Crystal & Space group & Method & Remark & Result & measured \\
\hline
Sn3S2Se4 & C2/m & PET-OMat-S+D3(BJ) (machine-learned potential) & - & Hill shear modulus 18.56 GPa; polycrystalline Young's modulus (Hill) 47.06 GPa; polycrystalline Poisson's ratio ν (Hill average) 0.268 & - \\
Sn3PbSe4 & Pm-3m & PET-OMat-S (machine-learned potential) & - & Hill shear modulus 22.27 GPa; polycrystalline Young's modulus (Hill) 57.58 GPa; elastic stiffness c11 114.8 GPa; elastic stiffness c12 12.07 GPa; elastic stiffness c44 11.72 GPa; polycrystalline Poisson's ratio ν (Hill average) 0.293 & - \\
W3GeSi5 & Cm & PET-OMAD-S (machine-learned potential) & - & Hill shear modulus 163.4 GPa; polycrystalline Young's modulus (Hill) 389.2 GPa & - \\
InAlO3 & R3c & SevenNet-l3i5+D3(BJ) (machine-learned potential) & - & Hill shear modulus 97.26 GPa; polycrystalline Young's modulus (Hill) 245.9 GPa; elastic stiffness c11 363.2 GPa; elastic stiffness c12 151.6 GPa; elastic stiffness c13 86.83 GPa; elastic stiffness c33 240.1 GPa & - \\
CdMnSeTe & R3m & PET-OMat-S (machine-learned potential) & not the ground state & Hill shear modulus 12.21 GPa; polycrystalline Young's modulus (Hill) 33.27 GPa; elastic stiffness c11 61.78 GPa; elastic stiffness c12 34.12 GPa; elastic stiffness c13 26.93 GPa; elastic stiffness c33 63.09 GPa & - \\
ZrTi2NbN4 & R3m & MACE-MPA-0 (machine-learned potential) & - & Hill shear modulus 127.1 GPa; polycrystalline Young's modulus (Hill) 329.3 GPa; elastic stiffness c11 432.1 GPa; elastic stiffness c12 173.1 GPa; elastic stiffness c13 205.8 GPa; elastic stiffness c33 380.7 GPa & - \\
Na3LiBr3Cl & R3m & DFT (PBE) & - & Hill shear modulus 3.45 GPa; polycrystalline Young's modulus (Hill) 9.65 GPa; ω_max(Γ) of the simulation cell 284.8 cm^-1; energy of mixing ΔE_mix (reference states: Na3LiBr4 and Na3LiCl4, both in space group P-43m) 1.949 meV atom⁻¹; polycrystalline Poisson's ratio ν (Hill average) 0.398; isotropic aggregate V_P 2.986 km/s & - \\
Ti3Co2NiGe3 & Amm2 & SevenNet-0 (machine-learned potential) & - & Hill shear modulus 46.05 GPa; polycrystalline Young's modulus (Hill) 126.0 GPa; ω_max(Γ) of the simulation cell 261.2 cm^-1 & - \\
PtPdSi & C2/m & SevenNet-l3i5 (machine-learned potential) & doubtful & Hill shear modulus 32.48 GPa; polycrystalline Young's modulus (Hill) 92.20 GPa; polycrystalline Poisson's ratio ν (Hill average) 0.419; isotropic aggregate V_P 4.493 km/s; speed of sound (shear waves, polycrystal) 1.675 km/s; Θ_D (elastic) 225.7 K & - \\
Cd3Mn2ZnO6 & Cm & PET-OMat-S (machine-learned potential) & - & Hill shear modulus 24.02 GPa; polycrystalline Young's modulus (Hill) 66.70 GPa; ω_max(Γ) of the simulation cell 488.5 cm^-1; energy of mixing ΔE_mix (reference states: CdZnO2 and CdMnO2, both in space group Cm) 2.628 meV atom⁻¹; polycrystalline Poisson's ratio ν (Hill average) 0.388; isotropic aggregate V_P 4.878 km/s & - \\
NiAgAl2 & R-3m & MACE-MPA-0 (machine-learned potential) & - & Hill shear modulus 36.12 GPa; polycrystalline Young's modulus (Hill) 96.81 GPa; elastic stiffness c11 144.1 GPa; elastic stiffness c12 81.81 GPa; elastic stiffness c13 61.70 GPa; elastic stiffness c33 215.1 GPa & - \\
Be4Si3GeAs4P4 & Cm & SevenNet-0 (machine-learned potential) & - & Hill shear modulus 23.64 GPa; polycrystalline Young's modulus (Hill) 63.64 GPa; ω_max(Γ) of the simulation cell 498.8 cm^-1 & - \\
Sc2PBrCl2 & P4/mmm & PET-MAD-S 1.6 (machine-learned potential) & - & Hill shear modulus 40.45 GPa; polycrystalline Young's modulus (Hill) 100.6 GPa; elastic stiffness c11 147.3 GPa; elastic stiffness c12 27.30 GPa; elastic stiffness c13 13.44 GPa; elastic stiffness c33 188.0 GPa & - \\
ordered Al0.5In0.5P & P-4m2 & DFT (PBE) & - & Hill shear modulus 38.38 GPa; polycrystalline Young's modulus (Hill) 97.67 GPa; energy of mixing ΔE_mix (reference states: InP and AlP, both in space group F-43m) 14.53 meV atom⁻¹; polycrystalline Poisson's ratio ν (Hill average) 0.272; isotropic aggregate V_P 5.826 km/s; speed of sound (shear waves, polycrystal) 3.259 km/s & - \\
Ni3SnPbS2 & R-3m & DFT (PBE) & - & Hill shear modulus 26.34 GPa; polycrystalline Young's modulus (Hill) 69.04 GPa; elastic stiffness c11 96.20 GPa; elastic stiffness c12 53.34 GPa; elastic stiffness c13 44.81 GPa; elastic stiffness c33 75.07 GPa & - \\
YInN2 & P3m1 & SevenNet-0 (machine-learned potential) & - & Hill shear modulus 31.97 GPa; polycrystalline Young's modulus (Hill) 86.88 GPa; elastic stiffness c11 176.2 GPa; elastic stiffness c12 96.47 GPa; elastic stiffness c13 91.06 GPa; elastic stiffness c33 93.92 GPa & - \\
In2Ga2AlP5 & Cm & PET-OMat-S (machine-learned potential) & - & Hill shear modulus 39.93 GPa; polycrystalline Young's modulus (Hill) 100.5 GPa; polycrystalline Poisson's ratio ν (Hill average) 0.258; Vickers hardness (empirical model) 6.029 GPa; isotropic aggregate V_P 5.539 km/s; speed of sound (shear waves, polycrystal) 3.163 km/s & - \\
ilmenite-type lithium tantalate & - & DFT (PBEsol) & - & Hill shear modulus 37.94 GPa; polycrystalline Young's modulus (Hill) 99.80 GPa; elastic stiffness c11 230.8 GPa; elastic stiffness c12 113.2 GPa; elastic stiffness c13 20.16 GPa; elastic stiffness c33 122.0 GPa & LiTaO3 (R3c): Young's modulus = 200 GPa (approximate value); LiTaO3 (trigonal, R3c): shear modulus = 92.02 GPa (298 K, Hill average of single-crystal elastic constants) \\
Ge3Si3N8 & Cc & SevenNet-0 (machine-learned potential) & - & Hill shear modulus 98.62 GPa; polycrystalline Young's modulus (Hill) 250.6 GPa & - \\
Hf4Al2CN & P-3m1 & PET-OMat-S (machine-learned potential) & - & Hill shear modulus 94.36 GPa; polycrystalline Young's modulus (Hill) 231.6 GPa; elastic stiffness c11 264.0 GPa; elastic stiffness c12 66.55 GPa; elastic stiffness c13 90.97 GPa; elastic stiffness c33 249.0 GPa & - \\
In3GaSbP3 & R3m & DFT-LDA & - & Hill shear modulus 31.83 GPa; polycrystalline Young's modulus (Hill) 82.21 GPa; ω_max(Γ) of the simulation cell 315.2 cm^-1; energy of mixing ΔE_mix (reference states: In4SbP3 and Ga4SbP3, both in space group P-43m) 13.54 meV atom⁻¹; polycrystalline Poisson's ratio ν (Hill average) 0.291; Vickers hardness (empirical model) 4.806 GPa & - \\
chalcopyrite copper indium diselenide & I-42d & PET-OMAD-S (machine-learned potential) & - & Hill shear modulus 19.99 GPa; polycrystalline Young's modulus (Hill) 53.99 GPa; elastic stiffness c11 74.35 GPa; elastic stiffness c12 52.00 GPa; elastic stiffness c13 53.21 GPa; elastic stiffness c33 76.39 GPa & shear modulus = 21.81 GPa (polycrystal, 295 K, from pulse-echo speeds of sound), Young's modulus = 68.8 GPa (chalcopyrite, ultrasound) \\
YAgSe2 & P3m1 & PET-OMAD-S+D3(BJ) (machine-learned potential) & - & Hill shear modulus 14.83 GPa; polycrystalline Young's modulus (Hill) 41.37 GPa; elastic stiffness c11 96.40 GPa; elastic stiffness c12 49.65 GPa; elastic stiffness c13 52.69 GPa; elastic stiffness c33 87.60 GPa & - \\
InGaAl2O6 & R3 & SevenNet-0 (machine-learned potential) & - & Hill shear modulus 90.09 GPa; polycrystalline Young's modulus (Hill) 233.3 GPa; ω_max(Γ) of the simulation cell 668.3 cm^-1; energy of mixing ΔE_mix (reference states: GaAlO3 and InAlO3, both in space group R3c) 12.73 meV atom⁻¹; polycrystalline Poisson's ratio ν (Hill average) 0.295; isotropic aggregate V_P 7.456 km/s & - \\
Na3Y3Se2S4 & P-1 & SevenNet-0 (machine-learned potential) & - & Hill shear modulus 22.52 GPa; polycrystalline Young's modulus (Hill) 57.29 GPa; ω_max(Γ) of the simulation cell 248.2 cm^-1; energy of mixing ΔE_mix (reference states: NaYS2 and NaYSe2, both in space group R-3m) 3.866 meV atom⁻¹; polycrystalline Poisson's ratio ν (Hill average) 0.272; isotropic aggregate V_P 4.486 km/s & - \\
CsYCdN2 & P-4m2 & MACE-MPA-0 (machine-learned potential) & - & Hill shear modulus 18.36 GPa; polycrystalline Young's modulus (Hill) 48.31 GPa; elastic stiffness c11 98.20 GPa; elastic stiffness c12 53.35 GPa; elastic stiffness c13 16.75 GPa; elastic stiffness c33 55.77 GPa & - \\
Hg3Zn3TeS2Se3 & P31m & Stillinger-Weber (force field) & - & Hill shear modulus 26.34 GPa; polycrystalline Young's modulus (Hill) 69.79 GPa; ω_max(Γ) of the simulation cell 405.6 cm^-1; energy of mixing ΔE_mix (reference states: HgZnSSe and HgZnTeSe, both in space group P3m1) 0.163 meV atom⁻¹; polycrystalline Poisson's ratio ν (Hill average) 0.325; isotropic aggregate V_P 3.886 km/s & - \\
Mg2ZnCd5O8 & Cm & MACE-MPA-0 (machine-learned potential) & - & Hill shear modulus 26.30 GPa; polycrystalline Young's modulus (Hill) 72.47 GPa; ω_max(Γ) of the simulation cell 497.2 cm^-1; energy of mixing ΔE_mix (reference states: MgZn3O4 and MgCd3O4, both in space group Cmc21) 5.323 meV atom⁻¹; polycrystalline Poisson's ratio ν (Hill average) 0.378; isotropic aggregate V_P 4.912 km/s & - \\
Mn2AlAs & P21 & SevenNet-0 (machine-learned potential) & - & Hill shear modulus 39.89 GPa; polycrystalline Young's modulus (Hill) 106.4 GPa; polycrystalline Poisson's ratio ν (Hill average) 0.334 & - \\
Mg2Sc2AlGaO8 & Pm & SevenNet-l3i5 (machine-learned potential) & - & Hill shear modulus 66.40 GPa; polycrystalline Young's modulus (Hill) 174.3 GPa; ω_max(Γ) of the simulation cell 665.1 cm^-1; energy of mixing ΔE_mix (reference states: MgScGaO4 and MgScAlO4, both in space group R3m) 2.537 meV atom⁻¹; polycrystalline Poisson's ratio ν (Hill average) 0.313; isotropic aggregate V_P 8.003 km/s & - \\
TiGeSi2N4O2 & P1 & SevenNet-l3i5 (machine-learned potential) & - & Hill shear modulus 55.85 GPa; polycrystalline Young's modulus (Hill) 139.8 GPa; ω_max(Γ) of the simulation cell 951.1 cm^-1 & - \\
yttrium orthoaluminate (YAlO3) & R-3c & DFT (r2SCAN) & doubtful: the cell is unstable against strain in DFT & Hill shear modulus 117.0 GPa; polycrystalline Young's modulus (Hill) 296.1 GPa; elastic stiffness c11 376.6 GPa; elastic stiffness c12 189.5 GPa; elastic stiffness c13 94.82 GPa; elastic stiffness c33 393.2 GPa & - \\